optB88-vdW predicts that SnTi2MoS8 in P3m1 has a mean atomic volume of 20 Å³/atom. DFT (r2SCAN) predicts that Si4Ti3W in Pm, No. 6 has a mean atomic volume of 14 Å³/atom. PET-OMat-S+D3(BJ) (machine-learned potential) predicts that ordered Hf0.75Zr0.25S2 in C2/m, No. 12 (+1.6% axial strain in the [001] direction) has a mean atomic volume of 22 Å³/atom. PBE+U predicts that FeKO7V2 in P2/c, No. 13 has a mean atomic volume of 13 Å³/atom. PW91 predicts that CuNiPdZn in F-43m, No. 216 has a mean atomic volume of 13 Å³/atom. PET-OMat-S (machine-learned potential) predicts that CNNb2 in P-3m1, No. 164 ((0001) biaxial strain, ε = +2%) has a mean atomic volume of 11 Å³/atom. PET-OMAD-S (machine-learned potential) predicts that In2Ga3Al3N8 in Pm (+0.5% biaxial strain in the (100) plane) has a mean atomic volume of 12 Å³/atom. MACE-MPA-0+D3(BJ) (machine-learned potential) gives O8Pb5Zn3 in P4mm, No. 99 a mean atomic volume of 18 Å³/atom. rSCAN gives GeRuSc in P-62m, No. 189 a mean atomic volume of 16 Å³/atom. DFT (PBE) gives ordered Hf0.25Ti0.75O2 in Immm, No. 71 (+1.5% axial strain in the [010] direction) a mean atomic volume of 11 Å³/atom. PET-MAD-S 1.6 (machine-learned potential) gives GaIn4N6Sc in Cm, No. 8 a mean atomic volume of 15 Å³/atom. DFT (PBE) predicts that N2O3Ti3 in Cm, No. 8 ((010) biaxial strain, ε = -1%) has a mean atomic volume of 11 Å³/atom. DFT (PBEsol) predicts that ordered Ga0.125Al0.875As0.5Sb0.5 in Cm, No. 8 ((100) biaxial strain, ε = -1.5%) has a mean atomic volume of 25 Å³/atom. DFT (PBE) gives As2Ga3Sb in Cm, No. 8 a mean atomic volume of 26 Å³/atom. PBE+D3(BJ) predicts that ordered SnS0.75Se1.25 in P3m1, No. 156 has a mean atomic volume of 23 Å³/atom. DFT (PBE) gives Au2GaAl3 in Pmmm (at 3 GPa) a mean atomic volume of 19 Å³/atom. DFT (PBEsol) predicts that Ba2O6SnTi in P4/mmm, No. 123 ((110) biaxial strain, ε = -3%) has a mean atomic volume of 13 Å³/atom. PET-OMAD-S (machine-learned potential) predicts that HfNi2Si2 in I4/mmm, No. 139 ((001) biaxial strain, ε = +2%) has a mean atomic volume of 13 Å³/atom. PET-OMAD-S (machine-learned potential) predicts that Cu2FCl in P4/mmm (at 2 GPa) has a mean atomic volume of 13 Å³/atom. SevenNet-l3i5 (machine-learned potential) gives AuMg3 in P6_3/mmc, No. 194 a mean atomic volume of 21 Å³/atom. Measurements on it find a volume of 19.72 Å³/atom (diffraction). DFT (LDA) predicts that IrPdSi2 in P2_1/m, No. 11 has a mean atomic volume of 14 Å³/atom. DFT (PBE) gives FeMn7Ni8 in Fmmm, No. 69 a mean atomic volume of 12 Å³/atom. DFT (PBE) predicts that ordered KTa0.5Nb0.5O3 in P4/mmm, No. 123 ((001) biaxial strain, ε = +1%) has a mean atomic volume of 13 Å³/atom. SevenNet-l3i5+D3(BJ) (machine-learned potential) predicts that Cs2NiO2 in I4/mmm, No. 139 ((001) biaxial strain, ε = -2.4%) has a mean atomic volume of 26 Å³/atom.